DFT results

Task: estimate the DFT-PBEsol result for CaRhSn5 in P4/mmm.
Answer: bulk modulus 68 GPa

Task: estimate the PET-MAD-S 1.6 (machine-learned potential) result for ordered ZrSi₀.₅Ge₀.₅ in Pmn2₁, #31.
Answer: bulk modulus 122 GPa

Task: estimate the MACE-MPA-0 (machine-learned potential) result for HfMo3C2N2 in P3m1.
Answer: bulk modulus 294 GPa

Task: estimate the DFT-PBEsol result for O1 Sc1 Zr3 in Pm3̄m, #221.
Answer: bulk modulus 126 GPa

Task: estimate the DFT-PBEsol result for In1 P1 in P4₂/mnm, #136.
Answer: bulk modulus 61 GPa
Experiment gives In1 P1 (F-43m) a bulk modulus of 71.1 GPa.

Task: estimate the DFT-PBEsol result for Cd6 N1 Si2 in Fm3̄m, #225.
Answer: bulk modulus 79 GPa

Task: estimate the PET-OMat-S (machine-learned potential) result for Re1 Ta2 V3 in R3̄m, #166.
Answer: bulk modulus 224 GPa

Task: estimate the DFT-PBEsol result for Pd1 S2 Ta1 in R3̄m, #166.
Answer: bulk modulus 127 GPa

Task: estimate the PET-MAD-S 1.6 (machine-learned potential) result for Ta5Nb3AlGaGe2 in P1.
Answer: bulk modulus 175 GPa

Task: estimate the DFT-PBEsol result for Ag1 Te1 Tl1 in Pnma, #62.
Answer: bulk modulus 46 GPa

Task: estimate the MACE-MPA-0+D3(BJ) (machine-learned potential) result for MgCd3SeTe3 in Cm.
Answer: bulk modulus 40 GPa

Q: What does DFT-PBEsol give for Ta3 Ti5 in P4/mmm, #123 (remark: doubtful: it relaxed to a cell whose proportions differ from the given one's by over 8%)?
A: The bulk modulus is 141 GPa.